{"compound": "Ruddlesden-Popper Ca3O7Ti2", "system": "compare: mixture", "method": "LDA", "theoretical band gap in LDA [eV]": 2.54, "experiment": "band gap 3.94 eV (single crystal, 300 K, optical absorption)"}
{"compound": "Ga2Hf5N3", "space_group": "R-3m, No. 166", "system": "compare: mixture", "method": "LDA", "theoretical band gap in LDA [eV]": 0.00}